Formula, Symmetry, Case, measured, Theory, Remark, Highest zone-center phonon [cm-1]
w-BN, P63mc, "+3% uniaxial strain along [11-20], other dimensions held", "unstrained BN (hexagonal, AA' stacking, P63/mmc): highest zone-centre phonon 1367 cm⁻¹ (infrared spectroscopy)", GGA-PBEsol, without LO-TO splitting, 1099
SnGe9, Imm2, -, -, PET-MAD-S 1.6 (machine-learned potential), without LO-TO splitting, 280
tetragonal O6 Sc1 Ta1 Ti1, P4_2nm, -, -, GGA-PBE, without LO-TO splitting, 805
Bi1 S1 Sb1 Te2, -, 2D form, -, revPBE+D3(BJ), without LO-TO splitting, 233